First-principles data

an independent-particle absorption spectrum (r2SCAN, shifted to HSE06's gap) gives Al5Nb3O12 [P-3c1, No. 165] (gap: HSE06, wavelength: 589, thickness: 500) a calculated absorption onset relative to the band gap of 0.10 eV, an index of refraction at 589 nm of 2.59 and a birefringence at 589 nm of 0.839.

an independent-particle absorption spectrum (r2SCAN+U, shifted to HSE06's gap) predicts that Ag2CoFeO4 [R-3m, No. 166] (gap: HSE06, wavelength: 193, thickness: 500) has a calculated absorption onset relative to the band gap of 0.28 eV, an index of refraction at 193 nm of 1.72 and a birefringence at 193 nm of 0.503.

an independent-particle absorption spectrum (r2SCAN+rVV10, shifted to HSE06's gap) gives LiGaSi2SeS [P-3m1, No. 164] a calculated absorption onset relative to the band gap of 0.94 eV, a birefringence at 589 nm of 0.085 and an index of refraction at 589 nm of 2.99.

an independent-particle absorption spectrum (r2SCAN, shifted to HSE06's gap) gives CsZr2Ti3NbO13 [P-1, No. 2] (gap: HSE06, wavelength: 589, thickness: 500) a calculated absorption onset relative to the band gap of 0.14 eV, an index of refraction at 589 nm of 1.90 and a birefringence at 589 nm of 0.192.

an independent-particle absorption spectrum (r2SCAN, shifted to HSE06's gap) predicts that KUS3 [Cmcm, No. 63] has a calculated absorption onset relative to the band gap of 0.16 eV, a birefringence at 589 nm of 0.761 and an index of refraction at 589 nm of 2.86.

an independent-particle absorption spectrum (r2SCAN+D4, shifted to HSE06's gap) gives GeSeS [Pmmn, No. 59] a calculated absorption onset relative to the band gap of 0.73 eV, a birefringence at 589 nm of 0.440 and an index of refraction at 589 nm of 2.73.

an independent-particle absorption spectrum (r2SCAN, shifted to G0W0's gap) gives alpha-magnesium nitride a calculated absorption onset relative to the band gap of 0.00 eV, a birefringence at 589 nm of 0.000 and an index of refraction at 589 nm of 2.15. Measurements on Mg3N2 (Ia-3) find a refractive index of 2.3 (film, at 886 nm, spectroscopic ellipsometry).

an independent-particle absorption spectrum (r2SCAN, shifted to HSE06's gap) predicts that Ga2Se3 (digallium triselenide) [Cmc21, No. 36] has a calculated absorption onset relative to the band gap of 0.27 eV, a birefringence at 589 nm of 0.558 and an index of refraction at 589 nm of 2.95. Measurements on Ga2Se3 (F-43m) find a refractive index of 2.7 (Wemple-DiDomenico fit to the index from reflectance below the gap).

an independent-particle absorption spectrum (r2SCAN+rVV10, shifted to HSE06's gap) gives Cd17Ge2Te17 [Pmm2] (gap: HSE06, wavelength: 589, thickness: 500) a calculated absorption onset relative to the band gap of 0.18 eV, an index of refraction at 589 nm of 3.17 and a birefringence at 589 nm of 0.206.

an independent-particle absorption spectrum (r2SCAN+U, shifted to HSE06's gap) predicts that VWO4 [P-1, No. 2] (gap: HSE06, wavelength: 633, thickness: 200) has a calculated absorption onset relative to the band gap of 0.14 eV, an index of refraction at 633 nm of 2.48 and a birefringence at 633 nm of 0.482.

an independent-particle absorption spectrum (r2SCAN, shifted to HSE06's gap) gives Hg2MoO4 [P21/c] a calculated absorption onset relative to the band gap of 0.08 eV, a birefringence at 589 nm of 0.274 and an index of refraction at 589 nm of 2.22.

an independent-particle absorption spectrum (r2SCAN+rVV10, shifted to HSE06's gap) predicts that Mg3P16Te3 [Pmn21, No. 31] has a calculated absorption onset relative to the band gap of 0.01 eV, a birefringence at 589 nm of 0.730 and an index of refraction at 589 nm of 3.24.

an independent-particle absorption spectrum (r2SCAN, shifted to HSE06's gap) predicts that Y4Si3H4Br4F10 [P-1, No. 2] has a calculated absorption onset relative to the band gap of 0.12 eV, a birefringence at 589 nm of 0.112 and an index of refraction at 589 nm of 1.78.

an independent-particle absorption spectrum (r2SCAN, shifted to HSE06's gap) predicts that Si3O2F6 [C2/c, No. 15] has a calculated absorption onset relative to the band gap of 0.00 eV, a birefringence at 589 nm of 0.603 and an index of refraction at 589 nm of 1.61.

an independent-particle absorption spectrum (r2SCAN, shifted to HSE06's gap) predicts that Ti9Sn4O26 [C2/m, No. 12] (gap: HSE06, wavelength: 589, thickness: 500) has a calculated absorption onset relative to the band gap of 0.54 eV, an index of refraction at 589 nm of 2.22 and a birefringence at 589 nm of 0.297.

an independent-particle absorption spectrum (r2SCAN+rVV10, shifted to HSE06's gap) gives K2Cu2SeS [P-6m2] a calculated absorption onset relative to the band gap of 0.02 eV, a birefringence at 589 nm of 0.596 and an index of refraction at 589 nm of 2.51.